First-principles data

As$_{4}$HgSn$_{2}$Zn [I-4], temperature: 300
functional: Boltzmann equation in the hybrid HSE06+D3
remark: k-mesh untested
average lattice thermal conductivity at 300 K from the Boltzmann transport equation (HSE06): 4.60 W/m-K
lattice thermal conductivity along the least conductive direction at 300 K (BTE, HSE06): 4.12 W/m-K
κ$_{L}$,max/κ$_{L}$,min at 300 K (HSE06, BTE): 1.17

InO [I4/mmm], temperature: 300
functional: Boltzmann equation in the hybrid HSE06
average lattice thermal conductivity at 300 K from the Boltzmann transport equation (HSE06): 22.69 W/m-K
lattice thermal conductivity along the least conductive direction at 300 K (BTE, HSE06): 20.24 W/m-K
κ$_{L}$,max/κ$_{L}$,min at 300 K (HSE06, BTE): 1.18
average phonon broadening relative to mode frequency at 300 K from the BTE with the HSE06 hybrid functional: 2.08 %
ratio of coherences' conductivity κ$_{C}$ to total lattice thermal conductivity at 300 K (Boltzmann equation, HSE06): 1.14 %

chalcopyrite P$_{2}$SnZn [I-42d], temperature: 300
functional: Boltzmann equation in the hybrid HSE06
average lattice thermal conductivity at 300 K from the Boltzmann transport equation (HSE06): 37.56 W/m-K
lattice thermal conductivity along the least conductive direction at 300 K (BTE, HSE06): 36.91 W/m-K
κ$_{L}$,max/κ$_{L}$,min at 300 K (HSE06, BTE): 1.05
average phonon broadening relative to mode frequency at 300 K from the BTE with the HSE06 hybrid functional: 0.36 %
ratio of coherences' conductivity κ$_{C}$ to total lattice thermal conductivity at 300 K (Boltzmann equation, HSE06): 0.53 %
measured: thermal conductivity = 4.2 W/(m K) (polycrystal, 300 K, flash thermal diffusivity)

Ge$_{3}$Te$_{4}$ [R-3m], temperature: 300
functional: Boltzmann equation in the hybrid HSE06+D3
remark: without scattering by electrons; metallic, and in good metals electrons carry most of the heat; the lattice part leaves out scattering by electrons, so may be too high
average lattice thermal conductivity at 300 K from the Boltzmann transport equation (HSE06): 2.65 W/m-K
lattice thermal conductivity along the least conductive direction at 300 K (BTE, HSE06): 1.37 W/m-K
κ$_{L}$,max/κ$_{L}$,min at 300 K (HSE06, BTE): 2.40